First-principles data

| Compound | Space group | Method | Result | observed |
|---|---|---|---|---|
| Cd1 Mg3 O4 | Cmmm | HSE06 | calculated energy gap 4.02 eV | - |
| layered perovskite distrontium titanate | - | HSE06 | calculated energy gap 3.54 eV | band gap 3.52 eV (powder, 295 K, diffuse reflectance) |
| infinite-layer SrFeO2 | P4/mmm | HSE06 | calculated energy gap 1.69 eV | - |
| As2 Cs2 Mo1 | R3̄ | r2SCAN, from the optical spectrum | intraband plasma frequency 1.43 eV | - |
| MS2-LiB | P63/mmc | r2SCAN | volume 11.7 Å³ per atom | - |
| B1 S2 Tl1 | R3̄m | r2SCAN+rVV10 | pressure coefficient of the mean refractive index 71.13 10⁻³ per GPa; max. stress optical coefficient (SOC) 44.54 per TPa; maximum M2 (longitudinal acoustic mode) 216.3 10⁻¹⁵ s³/kg; highest value of the Brillouin figure n⁷p²/(ρv) 2642.7 10⁻⁹ m² s/kg | - |
| La1 Ru3 Si2 | P6/mmm | r2SCAN | ρ 8.25 g/cm³; energy relative to competing phases 93 meV per atom; total density of states (TDOS) at EF 0.26 per eV per atom | - |
| LuCl3 | C2/m | rev-vdW-DF2 | ρ 4.08 g/cm³; energy relative to competing phases -1051 meV per atom | density 3.98 g/cm³ |
| Ba1 Li12 Sn1 | Fm3̄c | r2SCAN | ρ 1.63 g/cm³; energy relative to competing phases 64 meV per atom; E_coh 1.83 eV atom⁻¹; total density of states (TDOS) at EF 0.42 per eV per atom | - |
| sulvanite-type copper tantalum sulfide | - | r2SCAN+rVV10 with independent particles and HSE06's gap, at long wavelengths | IPA birefringence Δn(0) in the static limit 0.000; long-wavelength refractive index (IPA) 2.50 | Cu3TaS4 (P-43m): refractive index 2.19 (film, at 852 nm, optical interference fringes) |
| Bi1 Li2 Mg1 | Fm3̄m | r2SCAN | plasma frequency anisotropy ωp,mid/ωp,max along the principal axes 1 | - |
| Ge1 Rh2 Si1 Sr1 | I4mm | PBEsol | room-temperature resistivity 14.9 μΩ cm | - |